First-principles data

DFT (LDA) predicts that SnSiO4 in Cmmm (-3% biaxial strain in the (001) plane) has a calculated smallest direct gap of 3.011 eV.

r2SCAN+rVV10 gives TiSnSe4 in P3m1 (+2.25% uniaxial strain along [0001]) a calculated smallest direct gap of 0.408 eV.

GW (G0W0@PBE) gives CsAuSe in Cmcm a calculated smallest direct gap of 2.998 eV.

DFT-PBEsol predicts that rutile-type SiO2 (at 9 GPa) has a calculated smallest direct gap of 5.778 eV. Experiment gives SiO2 (P42/mnm) at ambient pressure an optical gap of 8.75 eV (single crystal, 290 K, optical absorption threshold).

HSE06@PBE gives LiCd5O3F5 in R3m a calculated smallest direct gap of 2.299 eV.

B3LYP gives YSc2N3 in P-3m1 (remark: doubtful: the step to a band edge, which was taken from another method's bands, may not hold here) a calculated smallest direct gap of 2.218 eV.

HSE06@PBE predicts that KLaTe2 in R-3m has a calculated smallest direct gap of 2.909 eV.

DFT-r2SCAN gives Pb2AlBiO6 in Fm-3m (at 8 GPa) (remark: doubtful) a calculated smallest direct gap of 1.090 eV.

GLLB-SC gives GeSi2O6 in C2 (+2.4% strain along [001], no Poisson relaxation) a calculated smallest direct gap of 8.195 eV.

AM05 predicts that Na3GaF6 in Fm-3m (keeping the Na3InF6 lattice) has a calculated smallest direct gap of 5.170 eV.

GW (G0W0@PBE) predicts that Hf3TiO8 in Pmm2 has a calculated smallest direct gap of 4.674 eV.

LAK gives Ruddlesden-Popper Ba2SnO4 in I4/mmm (-3% (110) biaxial strain) a calculated smallest direct gap of 4.366 eV.

PBE0@PBE predicts that MgCdSn2O4 in P4mm has a calculated smallest direct gap of 2.602 eV.

DFT-PBEsol predicts that Ta2O5 in C2/m (initial space group C2/m) has a calculated smallest direct gap of 2.043 eV. In the lab, Ta2O5 (Amm2) shows a band gap of 4.0 eV (powder, diffuse reflectance).

DFT (LDA) predicts that Ge8SSe4Te3 in Pm (+4.5% strain along [010], no Poisson relaxation) has a calculated smallest direct gap of 0.669 eV.

GW (G0W0@PBE) predicts that delafossite CuAlO2 in R-3m has a calculated smallest direct gap of 3.523 eV.

DFT-r2SCAN predicts that carobbiite (KF) (+3.6% biaxial strain in (111), no Poisson relaxation) has a calculated smallest direct gap of 6.219 eV. As measured, unstrained KF (rocksalt, Fm-3m) has a band gap of 10.7 eV.

PBE+D3(BJ) predicts that HfSnSSe3 in P3m1 has a calculated smallest direct gap of 1.224 eV.

HSE06+D3(BJ) gives AgNa7O4 in R-3m a calculated smallest direct gap of 2.237 eV.

HSE06@PBE predicts that Li2TaNbO6 in R3 (+2.25% (11-20) biaxial strain) has a calculated smallest direct gap of 5.319 eV.

PBE+D3(BJ) predicts that W4Se5Te3 in Pm has a calculated smallest direct gap of 0.876 eV.

optB88-vdW predicts that HgMg3S3Se in P3m1 has a calculated smallest direct gap of 0.910 eV.

GLLB-SC predicts that BaSb2O6 in P-31m has a calculated smallest direct gap of 5.772 eV.

PBE+D2 predicts that AsAl2BN4 in Cm (at 6 GPa) has a calculated smallest direct gap of 1.927 eV.

AM05 predicts that Al2ScN3 in P3m1 has a calculated smallest direct gap of 2.961 eV.

r2SCAN+D3(BJ) gives LaYO3 in P-3m1 (+0.8% (0001) biaxial strain) a calculated smallest direct gap of 4.343 eV.

DFT-PBE gives C in Fd-3m (+3% biaxial strain in (110), no Poisson relaxation) a calculated smallest direct gap of 4.859 eV. In experiments on unstrained C (diamond, Fd-3m), the smallest direct gap is 7.02 eV (single crystal, 295 K, reflectance).

HSE06+D3(BJ) gives SnO in Pmn21 (uniaxial strain ∥ [001]: -1%) a calculated smallest direct gap of 2.624 eV. Experiment gives unstrained SnO (P4/nmm) a smallest direct gap of 2.27 eV.

revTPSS predicts that ScAlN2 in P-4m2 has a calculated smallest direct gap of 2.888 eV.

DFT-HSE06 gives BiLuO3 in P3m1 a calculated smallest direct gap of 3.003 eV.

HSEsol predicts that a sheet of MoSe2 has a calculated smallest direct gap of 1.953 eV.

DFT-HSE06 gives BaSrHfZrO6 in Pmmm a calculated smallest direct gap of 4.968 eV.